Simulation summary

tetragonal Ba$_{2}$Ca$_{2}$Fe$_{4}$O$_{9}$ (I4/mmm) by DFT-r2SCAN => theoretical least direct gap 0.74 eV
GdPtCu4 (F-43m) by DFT-PBE => energy of formation -0.4 eV per atom
monoclinic sodium triborate (NaB$_{3}$O$_{5}$) (P2$_{1}$) by DFT-r2SCAN => bulk modulus 45 GPa
YMgCo4 (F-43m) by DFT-PBE => largest atomic moment 1.39 μB, magnetisation 0.65 T, size of the spin polarisation at Fermi level 82 %, lead of parallel spins over the best other order 47 meV per magnetic atom [measured: ordered moment 1 μB (for Co, spontaneous magnetization per Co atom)]